Calculated properties

According to the study of adsorption in HSE06+D4 (starting from r2SCAN+rVV10's structures), the (112) surface of CuGeAsTe [I212121] has an energy change on carbon adsorption using the HSE06 hybrid functional with Grimme's D4 dispersion of 3.24 eV.

According to DFT (r2SCAN), tetragonal AlSc7Ag8Ba16O32(211) surface [I4/mmm, tetragonal] has a specific surface energy of 1.0 J/m².

At the DFT (r2SCAN) level, orthorhombic NiNaC2 [Amm2, orthorhombic] shows a volume per atom of 13 Å³/atom.

At the r2SCANh level, orthorhombic MgGeN2 [Pna21] shows a calculated energy gap of 4.1 eV. In experiments on MgGeN2 (Pna21), the band gap is 4.28 eV (film, optical transmittance).

According to r2SCAN+rVV10, orthorhombic Sb3AsS6 [Pmc21, orthorhombic] has a volume per atom of 24 Å³/atom.

At the r2SCANh level, monoclinic AlGa7Bi24O48 [Cm, monoclinic] shows a formation energy of -1.4 eV per atom.

At the DFT (r2SCAN) level, Cd4ZnS5 [R3m] shows a formation energy of -0.8 eV per atom.

At the r2SCAN+rVV10 level, the (110) surface of defect stannite ZnGa2Se4 [I-42m] shows a specific surface energy of 0.7 J/m².

At the r2SCAN+U level, tetragonal NiCs2O2(001) surface [I4/mmm, tetragonal] shows a specific surface energy of 0.2 J/m².

At the DFT (r2SCAN) level, orthorhombic Ta3NaO8 [Ibam, orthorhombic] shows a bulk elastic modulus of 216 GPa.

At the DFT (r2SCAN) level, orthorhombic Ir5Fe3(221) surface [Cmmm, orthorhombic] (remark: on (221), C next to Ir, O to Fe and Ir) shows an E_a(CO2* dissociation, r2SCAN) of 0.13 eV and an E_ads(dissociated CO2, adjacent fragments, r2SCAN) of -1.86 eV.

At the r2SCAN+rVV10 level, the (001) surface of Cu2MgGeTe3S [Cm] shows an electron affinity (semilocal DFT) of 4.14 eV and a VBM depth below vacuum (semi-local functional) of 4.78 eV.

At the hybrid DFT (HSE06) level, cubic ordered InAs0.25P0.75 [P-43m, cubic] shows a calculated smallest valence-to-conduction band separation at the same k-point of 1.15 eV and a calculated band gap in the presence of spin-orbit coupling of 1.09 eV.

According to DFT (r2SCAN), x-Ca2SiO4 [P21/c, monoclinic] has a mass density of 2.88 g/cm3, a formation energy ΔE_cp relative to the most competing phases of 16 meV atom⁻¹ and a cohesive energy (E_coh) of 6.20 eV per atom. Experimentally, Ca2SiO4 (form I, monoclinic, P21/c) has a density of 3.27 g/cm³.

According to DFT (r2SCAN), TiRh18Zn10B8 [P4/mbm] has a mass density of 9.74 g/cm3, a formation energy ΔE_cp relative to the most competing phases of 38 meV atom⁻¹, a cohesive energy (E_coh) of 5.00 eV per atom and a total density of states (TDOS) at E_F of 0.23 per eV per atom.

At the DFT (r2SCAN) level, tetragonal GaSr2O3Br [P4/nmm, tetragonal] shows a volume per atom of 17 Å³/atom.

At the DFT (r2SCAN) level, hexagonal In4Ru2Gd3 [P-6, hexagonal] shows a rigidity modulus of 31 GPa and a Young's modulus of elasticity of 83 GPa.

At the r2SCAN+rVV10 level, the (10-14) surface of TiTaC2 [R-3m] shows a specific surface energy of 2.0 J/m².

According to DFT (r2SCAN), tetragonal In3Rb2 [I4/mmm, tetragonal] has a rigidity modulus of 12 GPa and a Young's modulus of elasticity of 31 GPa.

According to DFT (r2SCAN), a B_i center in tetragonal In8PdCa2 [P4/mmm, tetragonal] has a single-atom boron binding energy in the host of -1.97 eV, a relaxation volume Ω_rel of an interstitial boron atom of 11.7 Å3 and a difference in total cell magnetic moment (with minus without one interstitial B atom) of 0.00 Bohr magnetons.

At the DFT (r2SCAN) level, orthorhombic Cu2Ba3O5 [Immm, orthorhombic] shows a bulk elastic modulus of 98 GPa.

At the r2SCAN+D4 level, monoclinic Sb5Se5S2 [C2/m, monoclinic] shows a volume per atom of 27 Å³/atom.

According to DFT (r2SCAN), LiCoN [Pmma] has a volume per atom of 11 Å³/atom.

At the r2SCAN+rVV10 level, cubic AgIrLu2(111) surface [Fm-3m, cubic] shows a specific surface energy of 1.5 J/m².